We ran PBE+D4 on cubic LaAlO$_3$ and found that its average electron effective mass is 0.56 m_0.

We ran r²SCAN+D4 on tetragonal Ga$_5$PSb$_4$ (P4/mmm) (remark: doubtful) and found that its electronic density of states near the Fermi level (within about 0.2 eV) is 0.447 states/eV per atom.

We ran DFT-LDA on tetragonal PtBi$_2$ (I4/mmm) and found that its electronic density of states near the Fermi level (within about 0.2 eV) is 0.437 states/eV per atom.

We ran GFN1-xTB (tight binding) on trigonal Mo$_2$SSe$_3$ (P$\bar{3}$m1) ((0001) in-plane biaxial strain of -1.5%) (remark: doubtful: it relaxed to a cell whose proportions differ from the given one's by over 8%) and found that its mean atomic volume is 19.2 Å^3/atom.

We ran DFT (PBE) on cubic InAl$_3$As$_4$ (P$\bar{4}$3m) (+2.25% uniaxial deformation along [001], cell otherwise fixed) (remark: doubtful) and found that its static dielectric constant is 13.7.

We ran r2SCAN meta-GGA on CdZnSn2O6 (R3) (-0.5% uniaxial strain along [11-20]) and found that its calculated bandgap is 1.93 eV.

When tetragonal MnFeCo$_2$ (I$\bar{4}$m2) (same cell size and shape as MnFePt$_2$) is calculated with r²SCAN+rVV10, the net spin moment is 0.91 Bohr magnetons per atom.

We ran DFT (PBEsol) on orthorhombic AuCuHg$_2$Si$_2$ (F222) (at 5 GPa) and found that its electronic density of states near the Fermi level (within about 0.2 eV) is 0.349 states/eV per atom.

We ran DFT (PBEsol) on cubic ZnSe$_2$ (Pa$\bar{3}$) (same cell size and shape as CdSe$_2$) and found that its average nearest-neighbor distance is 2.538 Å and its ⟨d$_{NN}$⟩ (Zn site, 6-fold coordination) is 2.789 Å.

When tetragonal Ga$_4$AlAs$_5$ (I$\bar{4}$) is calculated with PBE0@PBE, the calculated bandgap is 2.14 eV. In the lab, Al0.2Ga0.8As (alloy, F-43m) shows a band gap of 1.7 eV (film, host layers of quantum well solar cell).

We ran DFT (PBE) on a sheet of SnGeS4 and found that its calculated E$_g$ (direct) is 1.209 eV.

We ran EAM (force field) on γ-TiCu (-0.75% [110] uniaxial strain) and found that its mean atomic volume is 14.8 Å^3/atom. Experimentally, unstrained TiCu (P4/nmm) has a volume of 14.22 Å³/atom (diffraction).

When cubic PrO$_2$ (at 8 GPa) is calculated with r2SCAN meta-GGA, the net spin moment is 0.33 Bohr magnetons per atom.

When an atomically thin sheet of PbSnS$_2$ (in-plane strain: -0.75%, biaxial) is calculated with RPBE, the average electron effective mass is 0.19 m_0.

When trigonal PtTe$_2$ (P$\bar{3}$m1) (+3% [0001] uniaxial strain) is calculated with r²SCAN+D3(BJ), the min. optical phonon freq. at Γ (imag. as negative) is 108.8 cm^-1.

When hcp Ti ((0001)-plane biaxial strain: +2.4%, cell clamped out of plane) is calculated with DFT (PBE), the min. optical phonon freq. at Γ (imag. as negative) is 130.0 cm^-1.